Calculated properties

When an ultrathin sheet of TiOCl (+1.2% biaxial strain in its plane) is calculated with DFT-LDA, the calculated band gap is 0.00 eV.

When Hf₃S₄Se₂ (space group P3̄m1, #164) (P-3m1 order with 17% unlike pairs) is calculated with r2SCAN+rVV10, the calculated band gap is 0.40 eV.

We ran LAK on PbNa₂GeS₄ (space group C2/m, #12) and found that its calculated band gap is 0.00 eV.

We ran rev-vdW-DF2 on SnNbSr₂O₆ (space group P4/mmm, #123) (at 4 GPa) and found that its calculated band gap is 0.00 eV.

We ran SCAN on Sc2InAlO6 (space group R3) (-1% biaxial strain in the (0001) plane) and found that its calculated band gap is 4.09 eV.

When In₃PAsSb (space group Imm2, #44) (+1.5% biaxial strain in the (100) plane) is calculated with HSE06 hybrid DFT (remark: doubtful: the step to a band edge, which was taken from another method's bands, may not hold here), the calculated band gap is 0.00 eV.

We ran B3PW91 on HfSSe (space group P-3m1) and found that its calculated band gap is 1.31 eV.

When PbSe (space group I4/mmm) is calculated with HSE06 hybrid DFT, the calculated band gap is 0.96 eV. When PbSe (Fm-3m) is measured, the band gap is 0.27 eV (powder, diffuse reflectance).